Ga5Sb3As2 in C2 by DFT-HSE06 => calculated electronic band gap 0.89 eV
CaGeO3 wollastonite in P-1, +2.4% biaxial strain in the (001) plane by DFT-r2SCAN (remark: doubtful) => hole effective mass m_h* harmonically averaged over directions 5.700 m_0
Ruddlesden–Popper Sr3Ru2O7 in I4/mmm by DFT-r2SCAN => cell volume per atom 13.2 Å³/atom [expt.: volume 12.96 Å³/atom (diffraction)]
TaTiNb5Pd in Immm, +2.4% uniaxial strain along [100], other dimensions held by DFT-r2SCAN => mean NN distance 2.846 Å, shortest Pd–neighbor distance in the first coordination shell 2.846 Å, maximum first-shell Pd–neighbour separation r_max 2.846 Å
güggenite (MgCu2O3), +2.25% shear strain between [001] and [010] by DFT-PBEsol => density of states within about 0.4 eV of the Fermi energy 0.358 states/eV per atom, energy difference ΔE with respect to the unstrained lattice 0.532 meV per atom, shearing stress (τ) 0.767 GPa
Sr3V2O8 in R-3m by DFT (LDA) (remark: doubtful: it includes the strain energy of another functional's geometry) => formation enthalpy -3.28 eV per atom
Cd4SSe3 in Amm2 by DFT-r2SCAN => cell volume per atom 28.1 Å³/atom
Ba2Pd2SeS3 in P-1 by DFT-r2SCAN => electron effective mass 0.57 m_0
Sc6Co3AsP2 in C2 by BEEF-vdW => density of states within about 0.4 eV of the Fermi energy 0.733 states/eV per atom
TaCu3 in P-6m2 by DFT-r2SCAN (remark: without LO-TO splitting) => highest phonon wavenumber at q = 0 (without LO–TO splitting) 242 cm-1
Pb6IrO in P-31m by DFT-r2SCAN => D_calc 11.26 g/cm3, mean NN distance 2.611 Å, a-axis length 5.965 Å, unit-cell parameter c 6.946 Å, ⟨d⟩ from the Pb site to its 2 NNs 2.659 Å
InAl4P4As in Imm2 by SevenNet-l3i5 (machine-learned potential) => shear modulus (VRH average) 36.22 GPa, polycrystalline Young's modulus (Hill) 93.12 GPa, Poisson's ratio (Voigt–Reuss–Hill average) 0.285, Vickers hardness H_V from an empirical formula 5.469 GPa, polycrystalline P-wave velocity 6.208 km s⁻¹, v_t (polycrystal) 3.402 km s⁻¹